DFT results

We ran DFT-HSE06 on Y2Co2Te (P-6m2) (remark: doubtful) and found that its Hill shear modulus is 27.42 GPa, its Young's modulus (Voigt–Reuss–Hill average) is 73.60 GPa, its C11 is 103.2 GPa, its C12 is 74.90 GPa, its C13 is 50.57 GPa and its C33 is 140.7 GPa.
When RhCu3 (P-6m2) is calculated with DFT-PBEsol, the directionally averaged resistivity–mean free path product is 7.011 10⁻¹⁶ Ω m², the ρλ perpendicular to the c-axis is 5.968 10⁻¹⁶ Ω m², the (ρλ)_c is 10.78 10⁻¹⁶ Ω m², the Poisson's ratio (Hill) is 0.336, the longitudinal sound velocity vl (polycrystalline) is 5.354 km/s and the polycrystalline transverse sound velocity is 2.661 km/s.
We ran DFT-PBEsol on K2TeO3 (P321) and found that its θD from elastic constants is 222.5 K.
When TaV2Ru (F-43m) is calculated with DFT-r2SCAN, the formation energy is -0.3 eV/atom.
We ran DFT-r2SCAN on Ba3GaO4F (I4/mcm) (remark: without LO-TO splitting) and found that its ω_max(Γ) is 633 cm⁻¹.
When Ti6Nb3NiPd2 (Cmmm) (+1.12% shear strain between [100] and [001]) is calculated with r2SCAN+rVV10, the DOS within ~0.4 eV of EF is 0.978 states/eV per atom, the total energy per atom referenced to zero strain is 0.401 meV/atom and the σ_shear is 0.720 GPa.
We ran DFT-PBEsol on Mg2CdZnSe2S2 (C2) and found that its Hill shear modulus is 19.11 GPa, its Young's modulus (Voigt–Reuss–Hill average) is 51.62 GPa, its ω_max(Γ) of the simulation cell is 341.1 cm⁻¹, its mixing energy relative to Mg2CdZnSe4 and Mg2CdZnS4 in the I-42m structure is 3.449 meV/atom, its Poisson's ratio (Hill) is 0.350 and its longitudinal sound velocity vl (polycrystalline) is 4.606 km/s.
We ran DFT-r2SCAN on Ga3Al3P2Sb4 (P3m1) (+0.75% uniaxial strain along [11-20]) and found that its mean atomic volume is 26 Å³/atom.
We ran DFT-HSE06 on AgCuIn2SeSTe2 (P1) and found that its theoretical electronic band gap is 0.9 eV.
When HfSi2C3 (Pmm2) is calculated with DFT-PBEsol, the lowest zone-centre optic mode frequency (negative when imaginary) is 70.46 cm⁻¹, the average lattice thermal conductivity at 300 K is 35.18 W m⁻¹ K⁻¹ and the average κL at 300 K (isotopically pure) is 36.98 W m⁻¹ K⁻¹.
When CaMnAs (P4/nmm) (on the lattice of BaMnAs) is calculated with r2SCAN+D3(BJ) (remark: doubtful: it relaxed to a cell whose proportions differ from the given one's by over 8%; without LO-TO splitting), the ω_max(Γ) is 203 cm⁻¹.
We ran DFT-PBEsol on Al2GaN3 (R3) and found that its theoretical Eg (direct) is 3.283 eV. In experiments on Al2GaN3 (alloy, P63mc), the band gap is 4.87 eV (film, optical transmittance and reflectance).
When VCu (Cmmm) (same cell size and shape as VIr) is calculated with LAK, the theoretical electronic band gap is 0.0 eV.
We ran DFT-PBEsol on stannite Cu2ZnGeS4 (I-42m) and found that its mean atomic volume is 18 Å³/atom.
We ran PET-OMat-S (machine-learned potential) on LiRuPdIn (F-43m) and found that its longitudinal sound velocity vl (polycrystalline) is 4.390 km/s, its polycrystalline transverse sound velocity is 2.139 km/s and its θD from elastic constants is 286.7 K.
We ran DFT-HSE06 on SrAg2SiTe4 (I222) and found that its formation energy is -0.6 eV/atom.